DFT results

| Formula | Space group | Case | Theory | Remark | Result | observed |
|---|---|---|---|---|---|---|
| SrMn2Sb2 | P-3m1, no. 164 | - | SevenNet-l3i5 (machine-learned potential) | not the ground state | V/N 28.5 A^3/atom | - |
| thallium tin triiodide | R-3, no. 148 | - | PET-OMat-S (machine-learned potential) | - | formation energy -0.71 eV/atom | - |
| Li2Ba2ZrS5 | C2/m, no. 12 | - | r2SCAN+D3(BJ) | - | harmonic mean of the directional hole effective masses 0.651 m₀ | - |
| Zr2VCrGe2 | Immm | - | r2SCAN+rVV10 | doubtful: the cells may be in different spin or electronic states, so their differences needn't come from the stated change | V/N 17.0 A^3/atom | - |
| CsH2As | Amm2 | - | DD-RSH-CAM | - | calculated VBM–CBM gap 3.25 eV | - |
| Sr3SbBr3 | Pm-3m, no. 221 | - | r2SCAN+SOC | - | electron effective mass 0.41 m₀ | - |
| ZrSn2S3Se3 | P3m1, no. 156 | using the ZrPt2S3Se3 cell parameters | r2SCAN+D3(BJ) | - | lowest zone-center optical phonon frequency (negative if imaginary) 40.55 1/cm | - |
| Hf2ZrAg | P4/mmm, no. 123 | - | DFT-LDA | - | V/N 19.6 A^3/atom | - |
| SnSi7 | I-42m, no. 121 | at p = 1 GPa | DFT (PBEsol) | - | calculated VBM–CBM gap 0.31 eV | - |
| Ba4SbAs | P4/mmm | - | HSE12 | without LO-TO splitting | highest optical phonon frequency at Γ 126 1/cm | - |
| beryllium oxide | P42/mnm, no. 136 | (100)-plane biaxial strain: +2.4%, cell clamped out of plane | HSE06 hybrid DFT | - | calculated VBM–CBM gap 8.58 eV | unstrained BeO (wurtzite, P63mc): band gap 10.6 eV |
| MgTiTeO6 | P312, no. 149 | - | DFT (PBEsol) | doubtful | harmonic mean of the directional hole effective masses 2.420 m₀ | - |
| Sc4PTe4 | C2/m | - | r2SCAN meta-GGA | without LO-TO splitting | highest optical phonon frequency at Γ 291 1/cm | - |
| Lu3Se2SF3 | R32 | - | r2SCAN meta-GGA | - | lowest zone-center optical phonon frequency (negative if imaginary) 81.87 1/cm; mean high-frequency relative permittivity 5.800; mean long-wavelength refractive index 2.408; birefringence (n_e − n_o) 0.033 | - |
| TiNbP2 | P-3m1 | - | optB88-vdW | - | calculated VBM–CBM gap 0.00 eV | - |
| L12 Ni3Fe | Pm-3m, no. 221 | uniaxial ε_[110] = -3%, ε_⊥ = 0 | r2SCAN+rVV10 | - | DOS within ~0.2 eV of E_F 0.570 states/eV per atom; mean Fermi speed 3.933 10⁵ m/s; spin polarisation near the Fermi level -56.24 %; maximum local spin moment 3.159 μB; E(ε) − E(0) 13.38 meV/atom; σ (uniaxial, tension positive) -13.85 GPa | unstrained Ni3Fe (Cu3Au type, Pm-3m): ordered moment 2.99 μB (for Fe, ordered state) |
| Ga4SnGe3Se4 | Cm | - | rVV10 | - | ΔE_mix vs. R-3m GaGeSe and R-3m GaSnSe 3.473 meV/atom | - |
| CaLaFe2C2 | Imma, no. 74 | - | WC | - | V/N 16.1 A^3/atom | - |
| MnGa | P213 | at 5 GPa | r2SCAN meta-GGA | - | V/N 13.8 A^3/atom | - |
| ScHfN | P-6m2, no. 187 | - | PET-OMAD-S (machine-learned potential) | - | B_0 122 GPa | - |
| CaC2N2Se2 | C2/c, no. 15 | +3.6% axial strain in the [010] direction | PET-OMat-S (machine-learned potential) | - | lowest zone-center optical phonon frequency (negative if imaginary) -27.25 1/cm | - |
| SnO2 | I4/m | - | SevenNet-0+D3(BJ) (machine-learned potential) | without LO-TO splitting | highest optical phonon frequency at Γ 649 1/cm | SnO2 (rutile, P42/mnm): highest zone-centre phonon 782 cm⁻¹ (single crystal, B2g) |
| zinc oxide | P63mc, no. 186 | (11-20)-plane biaxial strain: +1%, cell clamped out of plane | HSE06 hybrid DFT | - | calculated VBM–CBM gap 2.34 eV | unstrained ZnO (phase not stated): band gap 3.2 eV (probably optical gap) |
| CsKSe | P42/mmc, no. 131 | using the CsRbSe cell parameters | PET-OMat-S (machine-learned potential) | - | lowest zone-center optical phonon frequency (negative if imaginary) 30.99 1/cm | - |